First-principles data

- Na2Ta3B8 in R-3m: r²SCAN atomic volume 11.1 Å^3/atom
- Ti2Ta2AlC3 in P63/mmc: r²SCAN density ρ 8.84 g/cc, energy relative to competing phases 3 meV per atom, cohesive energy per atom 7.29 eV/atom, D(E_F) 0.27 per eV per atom
- InHf2ZrS6 in P-31m, (11-20) surface: r²SCAN (remark: on (11−20), next to S and Zr) DFT-r2SCAN reaction barrier for H2 dissociation starting from the free molecule and clean surface 0.98 eV, dissociation barrier of adsorbed H2 (r2SCAN) 1.11 eV, r2SCAN saddle-point energy for H2 dissociation 0.98 eV, E_ads(dissociated H2, adjacent fragments, r2SCAN) 0.70 eV
- VMoAl3Si in C2: r²SCAN rigidity modulus 83 GPa, tensile modulus 210 GPa
- (001) La2ScTiGe2 surface in Immm: PET-MAD, on structures that it relaxed and DFT didn't (remark: on (001), next to Ge and La) dissociative adsorption barrier of gas-phase N2 (MLIP, on MLIP-relaxed structures) 1.01 eV, ΔE‡(N2* dissociation, MLIP//MLIP) 1.67 eV, E_TS for N2 dissociation (relaxed and evaluated with an ML potential) 1.01 eV, N2 dissociation final-state energy E_FS (adjacent fragments, ML potential energies and geometries) -0.04 eV
- Ta2ReP in I-42m: r2SCAN+rVV10 atomic volume 15.2 Å^3/atom
- Ag2CuPO4 in P1: DD-RSH-CAM with spin-orbit coupling theoretical E_g^dir − E_g (DD-RSH-CAM) 0.54 eV
- Pt3Al in Pm-3m: r²SCAN formation enthalpy -0.72 eV/atom; vs expt.: Pt3Al (P4/mbm): formation enthalpy -280 kJ/mol, or -0.7255 eV/atom (quoted from the de Boer 1988 and Pretorius 1991 compilations)
- Na5TlC12(BH4)2 in P21/m: r2SCAN+rVV10 density ρ 2.57 g/cc, energy relative to competing phases 30 meV per atom, cohesive energy per atom 4.87 eV/atom, D(E_F) 0.19 per eV per atom
- YAgO2 in R-3m: r²SCAN formation enthalpy -2.35 eV/atom
- CoFe4Te4 in I4: r²SCAN density ρ 7.24 g/cc, energy relative to competing phases 75 meV per atom, cohesive energy per atom 3.68 eV/atom, D(E_F) 0.16 per eV per atom
- Sc5Rh2 in C2/c, (110) surface: r²SCAN vacuum work function 3.33 eV